Simulation summary

1. rhombohedral WSi₄C₅ (R3m): MACE-MPA-0 (machine-learned potential) average volume per atom 10.9 Å³ per atom
2. orthorhombic Ni₅B₂ (Cmmm), ↑↓↑↓ spin stacking of (100) planes: PBEsol (remark: doubtful: a label or description may not fit the structure that was computed) average volume per atom 9.0 Å³ per atom
3. monoclinic Sc₆TeS₄ (C2/m): PBEsol average volume per atom 19.3 Å³ per atom
4. orthorhombic V₅Ir (Cmmm): PET-OMAD-S (machine-learned potential) average volume per atom 13.0 Å³ per atom
5. triclinic CaZn₃O₄ (P1): vdW-DF average volume per atom 14.1 Å³ per atom
6. cubic Nb₂AlMo (Fm3̄m): SevenNet-l3i5 (machine-learned potential) average volume per atom 16.8 Å³ per atom
7. PtCd7 (Fm-3m): PBEsol average volume per atom 19.2 Å³ per atom
8. rhombohedral SnZr₂S₃Se₃ (R3): r2SCAN+D3(BJ) average volume per atom 24.6 Å³ per atom
9. SnGe4C (Cm), -1.5% uniaxial strain along [001]: PET-OMAD-S (machine-learned potential) average volume per atom 20.0 Å³ per atom
10. triclinic Cu₃As₂O₈ (P1̄), uniaxially strained by -2.25% along [100]: r2SCAN (remark: not the ground state) average volume per atom 11.8 Å³ per atom; vs measured: unstrained Cu3As2O8 (P21/c): volume = 11.85 Å³/atom (diffraction)
11. pseudocubic Si3P4 (P-43m): WC average volume per atom 18.3 Å³ per atom
12. rhombohedral HgTlN₃O₆ (R3): r2SCAN average volume per atom 14.7 Å³ per atom
13. tetragonal RbKIn₂P₂O (I4mm): PBEsol average volume per atom 23.7 Å³ per atom
14. orthorhombic HfTa₃Nb₄ (Cmmm): PET-OMat-S (machine-learned potential) average volume per atom 18.7 Å³ per atom
15. tetragonal MnZn₂ (P4/mmm): TM (remark: not the ground state) average volume per atom 16.3 Å³ per atom
16. tetragonal Ti₄VIn₃ (I4/mmm), uniaxially strained by +3% along [100]: r2SCAN average volume per atom 18.0 Å³ per atom